crystal; symmetry; system; method; remark; result; measured
Cs₄AsH; Pmmm; -; DFT-HSE06; -; cell volume per atom 64 A^3/atom; -
FeAsS(1 0 0) surface; P2₁/c; nonmagnetic calculation; DFT-r2SCAN; -; ionization potential 5.1 eV; -
Hf₅Ga₃; I4/mcm; -; DFT-PBEsol; -; cell volume per atom 19 A^3/atom; Hf5Ga3 (P63/mcm): volume = 19.48 Å³/atom (diffraction)
LaRuSi₂; P2₁/m; -; DFT-r2SCAN; -; "modulus of rigidity 61 GPa; Young's modulus E 158 GPa"; -
NaAlSe₂; I4/mcm; -; DFT-r2SCAN; -; bulk modulus B 32 GPa; -
SrMg₃GeN₄; Cm; -; DFT-r2SCAN; -; bulk modulus B 115 GPa; -
ScMn₂; Cmcm; -; DFT-r2SCAN; -; "largest atom-resolved magnetic moment 3.37 Bohr magnetons; saturation magnetization 0.01 T; abs((N_↑ − N_↓)/(N_↑ + N_↓)) at EF 25 %"; -
Ag2HgSnSe2S2; Pc; -; G0W0 with spin-orbit coupling; -; calculated band gap 0.6 eV; -
scheelite-type CaMoO₄; -; -; r²SCAN+U; -; formation energy from the elements -2.7 eV/atom; formation enthalpy = -1541.4 kJ/mol, or -2.6626 eV/atom (single crystal, 298 K)
LiFe₆Ge₅(0001) surface; R3̄m; -; DFT-r2SCAN; -; work function Φ 5.0 eV; -
Fe6Ti4O15; P-1; -; r²SCAN+U; -; "modulus of rigidity 71 GPa; Young's modulus E 189 GPa"; -
MnSc₂Se₂S₂(1 1 0) surface; Imma; -; DFT-r2SCAN; may be polar; surface formation energy 0.7 J/m2; -
Mo₄N₃(202̄1) surface; P6₃/mmc; -; DFT-r2SCAN; -; surface formation energy 2.5 J/m2; -
AgInSnS₄; Imma; -; HSE06 with spin-orbit coupling; -; calculated band gap 1.4 eV; -
Sc₃CdN; Pm3̄m; -; DFT-r2SCAN; -; formation energy from the elements -1.1 eV/atom; -
YCu₄Al(2 2 1) surface; Cmmm; -; DFT-r2SCAN; -; work function Φ 3.9 eV; -
Rb₃BS₃; P2₁/c; -; DFT-HSE06; -; calculated minimum vertical gap between the valence and conduction bands 3.67 eV; -
Sc₂GeSb; R3̄m; -; DFT-r2SCAN; -; cell volume per atom 23 A^3/atom; -
K₂PbIn₂O₆; Cmcm; -; the RPA on the volume (on r²SCAN's orbitals); -; RPA atomic volume 15.92 A^3/atom; -
HgBeTe₂; I4̄2d; -; the relaxation of a second structure type (r²SCAN+rVV10); -; "ΔEg (DFT) for the transition to the α-NaFeO₂-type phase -1.45 eV; V(α-NaFeO₂ type)/V(original phase) − 1 -15.8 %"; -
AlTi₄N₃ MAX phase; -; -; r²SCAN+DMFT at 600 K; -; spectral weight on magnetic ions normalised to the total at the poorer edge of the DMFT energy gap, assigned 0 if there is no gap or a broad band sets it 0.00 %; -
Sr₂NdRuO₆(1 1 3̄) surface; Pc; -; DFT-r2SCAN; -; surface formation energy 1.1 J/m2; -
Na2LiAlH6; Fm-3m; (210) surface; DFT-r2SCAN; -; surface formation energy 0.5 J/m2; -
MgCN₂; R3̄m; -; derived from r²SCAN and from AFQMC on cohesion (with the RPA's size correction); -; volumetric cohesive energy from auxiliary-field quantum Monte Carlo 0.497 eV/Å³; -
Y₂NpS₃; I4/mmm; -; DFT-r2SCAN; -; formation energy from the elements -2.2 eV/atom; -
Dy₃CoO₆; Cmc2₁; -; r²SCAN+U; -; bulk modulus B 149 GPa; -
Ag₂Mn₃(P₂O₇)₂; P1̄; -; r²SCAN+U; -; "modulus of rigidity 34 GPa; Young's modulus E 92 GPa"; -
Li₄Mn₃O₈; R3̄m; -; r²SCAN+U; -; "density 3.85 g/cm3; E_hull (compound itself excluded from the hull) 45 meV atom⁻¹"; -
ZnTi6N4; Cmcm; -; r²SCAN+DMFT at 600 K; -; spectral weight on magnetic ions normalised to the total at the poorer edge of the DMFT energy gap, assigned 0 if there is no gap or a broad band sets it 0.00 %; -
Mg2HgZnS4; I-42m; -; r²SCAN+rVV10; -; formation energy from the elements -1.1 eV/atom; -
CrMnB₃; Cmcm; -; DFT-PBEsol; -; bulk modulus B 305 GPa; -
InGa₂AlO₆; C2/c; -; DFT-HSE06; -; "HSE06 bulk modulus 181.4 GPa; modulus of rigidity from HSE06 80 GPa; E (HSE06) 210 GPa"; -